Q: What does r2SCAN give for CoICl [No. 24]?
A: The volume is 32.8 Å³/atom.

Task: estimate the r2SCAN result for Li2CaAu4 [No. 139].
Answer: volume 18.6 Å³/atom

Q: What does PBE give for Cs3LuBr6 [P21/c]?
A: The volume is 45.2 Å³/atom.

Q: What does r²SCAN+rVV10 give for KCeAuS3 [No. 63]?
A: The volume is 24.5 Å³/atom.

Q: What does r2SCAN give for Ra3Cd2O3S2 [No. 160]?
A: The volume is 25.1 Å³/atom.

Task: estimate the PBE result for CrNi [P4/mmm].
Answer: volume 11.5 Å³/atom

Q: What does r²SCAN+rVV10 give for Ru2FeAl [No. 225]?
A: The volume is 13.0 Å³/atom.

Q: What does rev-vdW-DF2 give for cubic RbClO4?
A: The volume is 18.4 Å³/atom.
As measured, it has a volume of 18.65 Å³/atom (diffraction).

Task: estimate the r2SCAN result for Ruddlesden–Popper Sr3Co2O5Cl2.
Answer: volume 15.2 Å³/atom
As measured, it has a volume of 15.06 Å³/atom (diffraction).

Q: What does r²SCAN+U give for MnSnO4 [P2/c]?
A: The volume is 10.5 Å³/atom.

Task: estimate the r²SCAN+rVV10 result for HgAu2S4 [P-1].
Answer: volume 22.6 Å³/atom

Task: estimate the r2SCAN result for BaTcPF [No. 129].
Answer: volume 20.1 Å³/atom

Task: estimate the r²SCAN+U result for MnO(SO4) [No. 85].
Answer: volume 10.1 Å³/atom

Q: What does r²SCAN+rVV10 give for Bi4CdTe7 [No. 164]?
A: The volume is 33.8 Å³/atom.

Q: What does r2SCAN give for HgPtS2 [P21/c]?
A: The volume is 21.1 Å³/atom.

Task: estimate the r2SCAN result for CrOs2Be [No. 225].
Answer: volume 12.0 Å³/atom